With HSE06+D3, we obtain for rhombohedral BiI3 (R-3) a ΔHf of -0.5 eV/atom. Experiment gives BiI3 (R-3) a formation enthalpy of -150 kJ/mol (298 K).
With vdW-DF3-opt2, we obtain for SbSeI (Pnma, No. 62) a volume of 31 A^3/atom. In experiments on it, the volume is 31.15 Å³/atom (diffraction).
Calculations on CdSb-type ZnSb with PBE+D3 yield a G_iso of 30.6 GPa, an orientation-averaged Young's modulus of 77.5 GPa, a Poisson's ratio (polycrystalline average) of 0.268, an elastic stiffness c11 of 94.2 GPa, an elastic stiffness c12 of 34.6 GPa and an elastic stiffness c13 of 35.2 GPa. When it is measured, the shear modulus is 30.6 GPa (polycrystal, 295 K, from ultrasonic speeds and density), the Young's modulus is 80.6 GPa (single crystal, 300 K, Hill average of ultrasonic elastic constants) and the Poisson's ratio is 0.253 (single crystal, 300 K, Hill average of ultrasonic elastic constants).
With HSE06+D3, we obtain for double perovskite Sr2YTaO6 a volume of 14 A^3/atom. As measured, Sr2YTaO6 (P21/c) has a volume of 14.04 Å³/atom (293 K, diffraction).